Sn2AsSe4 [Cc, No. 9]
functional: HSE
theoretical bandgap energy: 0.00 eV

RbGd(SO4)2·H2O [P2_1/c, No. 14]
functional: HSE
theoretical bandgap energy: 7.40 eV

Cr4Ni5Rh4 [I4/m, No. 87]
functional: r²SCAN
theoretical bandgap energy: 0.00 eV

HfAs2O7 [P21/c]
functional: HSE
theoretical bandgap energy: 6.25 eV

Ni2CoS3 [P3m1, No. 156]
functional: HSE
theoretical bandgap energy: 0.00 eV

AgRhF4 [Cmmm, No. 65]
functional: HSE
theoretical bandgap energy: 2.75 eV

RbAuI6 [P-1, No. 2]
functional: HSE
theoretical bandgap energy: 1.33 eV

TiCu4Al [Cmmm, No. 65]
functional: r²SCAN
theoretical bandgap energy: 0.00 eV

Eu2RhSbO7 [Imma, No. 74]
functional: HSE
theoretical bandgap energy: 0.41 eV

Yb3SbIBr2 [P4/mmm, No. 123]
functional: HSE
theoretical bandgap energy: 1.21 eV

K4MnAs2S8 [P2/c, No. 13]
functional: HSE
theoretical bandgap energy: 2.95 eV

Gd(SeO3)Cl [Pnma, No. 62]
functional: HSE
theoretical bandgap energy: 6.02 eV

CdC5ONH5Cl2 [C2/c, No. 15]
functional: HSE
theoretical bandgap energy: 4.57 eV

CaIr2 [P63/mmc]
functional: HSE
theoretical bandgap energy: 0.00 eV
observed: CaIr2 (Fd-3m): band gap 0 eV (a metal, no gap)

TaP2NCl12 [C2/c, No. 15]
functional: HSE
theoretical bandgap energy: 4.17 eV

CsNpI6 [R-3m, No. 166]
functional: r2SCAN+rVV10
theoretical bandgap energy: 0.00 eV

Pt8SiB2 [C2/m, No. 12]
functional: r²SCAN
theoretical bandgap energy: 0.00 eV

Li3U2HfS6 [C2/m]
functional: HSE
theoretical bandgap energy: 0.00 eV

BiCdSe2I [C2/m, No. 12]
functional: GW (G₀W₀@r2SCAN)
theoretical bandgap energy: 2.15 eV

Ba4Mn3AmO12 [R-3m, No. 166]
functional: HSE
theoretical bandgap energy: 2.90 eV

K2TlMnCl8 [P-1, No. 2]
functional: HSE
theoretical bandgap energy: 2.06 eV

BaPt2GaSn [P4/nmm, No. 129]
functional: r²SCAN
theoretical bandgap energy: 0.00 eV

CsHgRhF6 [P312]
functional: r²SCAN
theoretical bandgap energy: 2.01 eV

CaSn2S4 [Ama2, No. 40]
functional: HSE
theoretical bandgap energy: 1.90 eV